At the PBE level, Cd3ZnTe4 (P3m1) shows a formation energy per atom of -0.4 eV atom⁻¹.
At the PET-OMAD-S (machine-learned potential) level, LiPtCdGa (F-43m) shows a G_VRH of 21.60 GPa, a VRH Young's modulus of 60.62 GPa, an elastic tensor component C11 of 112.7 GPa, an elastic tensor component C12 of 100.7 GPa, an elastic tensor component C44 of 46.99 GPa and a ν_VRH of 0.404.
According to LDA, trigonal BaMg2Bi2 (P-3m1) (+1.2% [0001] uniaxial strain) has a lowest zone-centre optic mode frequency (negative when imaginary) of 51.98 cm^-1.
At the PBEsol level, hexagonal WMoC2 (P6_3/mmc) ((0001)-plane biaxial strain: -0.75%) shows an electronic DOS in a window of about ±0.2 eV centered on the Fermi energy of 0.272 states/eV per atom, an E_strained − E_unstrained of 3.002 meV atom⁻¹ and a mean in-plane normal stress in the tension-positive convention of -6.244 GPa.
According to PBE, hexagonal CaAgAs (P-62m) ((0001)-plane biaxial strain: +0.8%) has a lowest zone-centre optic mode frequency (negative when imaginary) of 68.24 cm^-1.
At the PBEsol level, a sheet of GeC (germanium carbide) (uniaxial strain ε_xx = +0.8%, x ∥ shortest lattice vector) (remark: without LO-TO splitting) shows a highest Γ-point phonon frequency of 858 cm^-1.
According to PBE0, monoclinic Bi3Sb5 (Cm) (Cm ordered phase, 58% dissimilar pairs) (remark: doubtful: it includes the strain energy of another functional's geometry) has an energy relative to the ordered R3m structure of -1.377 meV atom⁻¹.
According to PBE, ZrSi5N8 (I-4) (+1.5% biaxial strain in the (001) plane) (remark: doubtful) has a hole eff. mass (directional harmonic avg.) of 1.758 m_e.
At the r2SCAN level, tetragonal BaCdF4 (P4/mmm) shows an electron effective mass of 0.52 m_e.
At the LDA level, cubic AlN (aluminium nitride) (Fm-3m) (remark: without LO-TO splitting) shows a highest Γ-point phonon frequency of 482 cm^-1. Experimentally, AlN (F-43m) has a highest zone-centre phonon of 646 cm⁻¹ (film, infrared spectroscopic ellipsometry).
At the PBE level, Mn2IrCu (Pmmm) (+2.4% uniaxial strain along [100]) shows an electronic DOS in a window of about ±0.4 eV centered on the Fermi energy of 0.673 states/eV per atom, a largest local spin magnetic moment μ_spin of 3.070 μB, an E_strained − E_unstrained of 4.802 meV atom⁻¹ and a uniaxial stress (tension positive) of 4.826 GPa.
According to MACE-MPA-0 (machine-learned potential), rhombohedral Hg4ZnS5 (R3m) ((10-10)-plane biaxial strain: -1.6%) has an E_strained − E_unstrained of 3.054 meV atom⁻¹ and a mean in-plane normal stress in the tension-positive convention of -1.188 GPa.
At the PET-OMat-S+D3(BJ) (machine-learned potential) level, 3R-moly disulfide (R3m) (+2.4% [11-20] uniaxial strain) shows a cell volume per atom of 18 Å^3/atom. In experiments on unstrained MoS2 (R3m), the volume is 17.68 Å³/atom (diffraction).
At the r2SCAN+D3(BJ) level, a sheet of Sb2SSeI2 shows a hole eff. mass (directional harmonic avg.) of 2.560 m_e.
At the PBEsol level, tetragonal RbBr2Cl (P4/mmm) (fixed CsBr2Cl cell) shows a calculated minimum direct energy gap of 1.705 eV.
According to r2SCAN+rVV10, rhombohedral Ag2HN (R3m) has a calculated energy band gap of 0.0 eV.
At the WC level, orthorhombic NiCdZn2O4 (Amm2) shows an electronic DOS in a window of about ±0.2 eV centered on the Fermi energy of 0.299 states/eV per atom, a spin polarization near the Fermi level of -94.08 % and a largest local spin magnetic moment μ_spin of 1.602 μB.
At the LDA level, monoclinic Fe7Ni (C2/m) ((001)-plane biaxial strain: -1%) shows a net magnetic moment μ of 1.8 Bohr magnetons per atom.
According to PBEsol, rhombohedral HgZnSSe (R3m) has a cell volume per atom of 24 Å^3/atom.
According to PBE, orthorhombic Pb2Zr2N3I3 (Pmm2) has an electronic DOS in a window of about ±0.2 eV centered on the Fermi energy of 0.426 states/eV per atom.
At the PBEsol level, tetragonal Mn3ZnF8 (P-42m) (+2.4% strain along [001], no Poisson relaxation) shows a largest local spin magnetic moment μ_spin of 4.466 μB, an E_strained − E_unstrained of 2.472 meV atom⁻¹ and a uniaxial stress (tension positive) of 3.131 GPa.
According to r2SCAN, orthorhombic BaPbRu2O6 (Imm2) has an electronic DOS in a window of about ±0.2 eV centered on the Fermi energy of 0.224 states/eV per atom, a spin polarization near the Fermi level of -91.38 % and a largest local spin magnetic moment μ_spin of 1.064 μB.
According to PBEsol, GeSi9 (Cm) (-1% uniaxial strain along [010]) has a unit-cell edge length a of 12.80 angstrom, a lattice parameter b of 3.825 angstrom, a lattice constant c of 9.460 angstrom, a mass per unit volume of 2.677 g/cc, a mean nearest-neighbor separation of 2.352 angstrom and a minimum first-shell distance around Ge of 2.379 angstrom.
At the PBEsol level, rhombohedral PtCuOSe (R3m) (-1.5% (10-10) biaxial strain, out-of-plane dimension fixed) shows a mean nearest-neighbor separation of 2.053 angstrom, a minimum first-shell distance around Cu of 1.967 angstrom and a longest center-to-vertex distance in the Cu coordination polyhedron of 1.968 angstrom.